Calculated properties

| Crystal | Space group | Case | Functional | Remark | Result | lab value |
|---|---|---|---|---|---|---|
| K₂Ag₂SeTe | #99 | +1.6% uniaxial strain along [001] | PBE | - | volume 29.6 Å³/atom | - |
| rock-salt YN | #225 | -4.5% uniaxial strain along [110] | PBEsol | - | energy relative to the unstrained cell 29.92 meV/atom; uniaxial stress, positive in tension -15.07 GPa | - |
| KYCrO₃ | #44 | - | PBE | not the ground state | net moment 0.51 μB/atom | - |
| MgCo2O3 | P3m1 | - | r2SCANh | not the ground state | net moment 1.00 μB/atom | - |
| Sb₂Te₃ | - | atomically thin sheet, +1.5% biaxial strain in its plane | PBEsol | - | energy relative to the unstrained cell 3.277 meV/atom; mean in-plane stress, positive in tension 1.125 N/m | - |
| PbSnS2 | R-3m | +0.5% biaxial strain in the (11-20) plane | PET-OMat-S (machine-learned potential) | - | energy relative to the unstrained cell 0.406 meV/atom; mean in-plane stress, positive in tension 0.482 GPa | - |
| HfTi₃O₈ | #13 | P2/c order with 50% unlike pairs | r²SCAN | doubtful: it includes the strain energy of another functional's geometry | energy relative to the C222 order 1.359 meV/atom | - |
| In₂Sc₃N₅ | #166 | - | PBEsol | - | lattice constant a 3.222 Å; lattice constant c 39.18 Å; density 6.147 g/cm³; mean distance to the nearest neighbour 2.262 Å | - |
| TiCo₂Al | #123 | - | LAK | doubtful | theoretical band gap 0.00 eV | - |
| KLaRu₂O₆ | #38 | +2.4% biaxial strain in the (001) plane | PBEsol | - | volume 12.3 Å³/atom | - |
| Sn2CGe | Cm | - | r²SCAN | - | density of states within about 0.2 eV of the Fermi level 0.057 states/eV per atom | - |
| 4H-SiC | P63mc | -2.4% uniaxial strain along [0001], other dimensions held | PBEsol | - | lowest optical phonon at the zone centre (negative if imaginary) 188.3 cm⁻¹; mean electronic relative permittivity 7.151 | unstrained SiC (4-layer polytype, P63mc): electronic permittivity 6.56 (in the basal plane, long-wavelength limit of Cauchy fit to measured indices) |
| Ce₃TiO₈ | #12 | - | PBEsol | - | shear modulus (Hill average) 45.47 GPa; Young's modulus (Hill average) 126.8 GPa; Poisson's ratio (Hill average) 0.394; longitudinal speed of sound in a polycrystal 6.188 km/s; transverse speed of sound in a polycrystal 2.585 km/s | - |
| AlBNP | #156 | - | rev-vdW-DF2 | - | density 2.620 g/cm³; mean distance to the nearest neighbour 2.039 Å; lattice constant a 2.586 Å; lattice constant c 9.061 Å; mean distance from the P site to its 9 nearest neighbours 2.615 Å | - |
| ZrAgGe | #139 | - | PBEsol | - | density 8.390 g/cm³; mean distance to the nearest neighbour 2.724 Å; lattice constant a 3.876 Å; lattice constant c 14.32 Å; mean distance from the Zr site to its 5 nearest neighbours 2.771 Å | - |
| NbWGeSi₃ | #8 | - | r²SCAN | - | volume 14.4 Å³/atom | - |
| Na₂ZnS₂ | #72 | - | MACE-MPA-0 (machine-learned potential) | - | volume 21.6 Å³/atom | - |
| Si₂GeO₆ | #21 | - | vdW-DF2 | doubtful: it includes the strain energy of another functional's geometry | energy of formation -2.36 eV/atom | - |
| Sn₂GeSiO₈ | #65 | - | SCAN | doubtful: it includes the strain energy of another functional's geometry | energy of formation -2.07 eV/atom | - |
| In₂PAs | #216 | -1.6% biaxial strain in the (001) plane | GFN1-xTB (tight binding) | - | energy relative to the unstrained cell 2.628 meV/atom; mean in-plane stress, positive in tension -0.982 GPa | - |
| RuFe₃Pb₄ | #146 | - | PBEsol | - | net moment 0.90 μB/atom | - |
| TaMoN₂Br₂ | #187 | - | r²SCAN | doubtful: it includes the strain energy of another functional's geometry | energy of formation -0.09 eV/atom | - |
| GeZrSi₂O₈ | #119 | - | PBE | - | energy of formation -2.42 eV/atom | - |
| LaCuHf₂O₆ | #123 | - | CHGNet 0.3.0 (machine-learned potential) | - | lowest optical phonon at the zone centre (negative if imaginary) -130.7 cm⁻¹ | - |